Calculations on trigonal In₂GaAlP₄ [P3m1] with PET-OMat-S (machine-learned potential) yield a volume per atom of 24 Å3/atom. With GGA-PBEsol, we obtain for orthorhombic NaY₂CuS₄ [Cmcm] a volume per atom of 21 Å3/atom. With GGA-PBE, we obtain for wurtzite InN [P63mc] a volume per atom of 16 Å3/atom. Experimentally, it has a volume of 15.39 Å³/atom (diffraction). With EAM (force field), we obtain for triclinic Fe₄Pt₄NiPd₃ [P1] a volume per atom of 13 Å3/atom. With DFT-LDA, we obtain for periclase (magnesia) a volume per atom of 9 Å3/atom. Experiment gives it a volume of 9.34 Å³/atom (diffraction). With GGA-PBE, we obtain for trigonal HgZnTe₂ [P3m1] a volume per atom of 33 Å3/atom. Calculations on orthorhombic In₂GaAlAs₄ [Pmm2] with MACE-MPA-0 (machine-learned potential) yield a volume per atom of 27 Å3/atom. Calculations on Ta2NbC3 [Immm] with PET-MAD-S 1.6 (machine-learned potential) yield a volume per atom of 11 Å3/atom. With PET-OMAD-S (machine-learned potential), we obtain for Hf4AgZnAlGa5 [P-1] a volume per atom of 17 Å3/atom. With GGA-PBEsol, we obtain for orthorhombic Ti₂NbVO₈ [Cmm2] a volume per atom of 11 Å3/atom. With GGA-PBEsol, we obtain for trigonal TaMoN₂ [P-3m1] a volume per atom of 10 Å3/atom. With GGA-PBEsol, we obtain for B3 aluminium arsenide a volume per atom of 23 Å3/atom. Experimentally, it has a volume of 22.67 Å³/atom (diffraction). With GGA-PBEsol, we obtain for rhombohedral Y₂ScAlN₄ [R3m] a volume per atom of 12 Å3/atom. Calculations on monoclinic InGa₂SbAs₂ [C2] with GGA-PBEsol yield a volume per atom of 27 Å3/atom. Calculations on monoclinic PbGeSi [Cm] with GGA-PBEsol yield a volume per atom of 27 Å3/atom. Calculations on LaPd2Al2 [P4/nmm] with GGA-PBEsol yield a volume per atom of 19 Å3/atom.